DFT results

| compound | space group | system | method | remark | result | experiment |
|---|---|---|---|---|---|---|
| L12 Pd3Sn | Pm-3m, cubic | biaxial ε∥ = +3%, (110) plane | rSCAN | - | energy relative to the unstrained structure 22.13 meV/atom; mean in-plane stress (negative in compression) 7.357 GPa | - |
| In3Ga2P4Sb | Cm | +2.25% shear strain between [100] and [010] | PBEsol | - | lowest q = 0 optical phonon frequency ν_opt (minus sign if imaginary) 53.71 cm-1 | - |
| Pd-Al-In compound Pd4Al7In | P-43m, cubic | - | r2SCAN | - | atomic volume 17.7 Å³ per atom | - |
| zinc-blende InSb | F-43m | +3.6% uniaxial strain along [110], other dimensions held | r2SCAN | - | mean nearest-neighbour distance 2.860 Å; shortest In–neighbor distance in the first coordination shell 2.860 Å; longest In bond length in the first coordination shell 2.888 Å | - |
| scandium cobalt hydride (ScCoH6) | R-3m, rhombohedral | - | HSE06 | - | calculated band gap 1.32 eV | - |
| Ca2ZrTiN4 | P4mm | - | r2SCAN | doubtful: two programs disagree under PBEsol | static dielectric constant κ 39.4 | - |
| lanthanum indium fluoride (LaInF6) | R-3, rhombohedral | - | PBEsol | doubtful | atomic volume 21.1 Å³ per atom | - |
| Mn-Pd-Ga compound MnPd2Ga | Fm-3m, cubic | - | LDA | - | net spin moment 0.97 μ_B/atom | - |
| Mg-Hf-Pt-Zn compound MgHfPtZn | F-43m, cubic | under 5 GPa pressure | SevenNet-l3i5 (machine-learned potential) | - | atomic volume 16.6 Å³ per atom | - |
| Ta-Zn-Pd compound Ta4ZnPd5 | Cmmm, orthorhombic | - | PBEsol | - | atomic volume 15.5 Å³ per atom | - |
| NaY2AgSe4 | P2/m | at 2 GPa | MS2 | - | calculated band gap 1.73 eV | - |
| NaFeO6I | P312 | - | HSE06 | - | net spin moment 0.22 μ_B/atom | - |
| bismuth scandium oxide (BiScO3) | R3c, rhombohedral | constrained to the BiGaO3 lattice | evGW@r2SCAN | - | calculated Eg^dir 4.325 eV | - |
| AlHf4N4 | I4/m | at 8 GPa | HSE06 | - | atomic volume 11.8 Å³ per atom | - |
| cinnabar (HgS) | P3221 | - | rev-vdW-DF2 | without LO-TO splitting | highest Γ-point phonon frequency 322 cm-1 | highest zone-centre phonon = 342 cm⁻¹ (Raman and infrared spectroscopy) |
| rubidium barium antimonide (RbBaSb) | P4/nmm, tetragonal | - | HSE06 | - | calculated band gap 1.50 eV | - |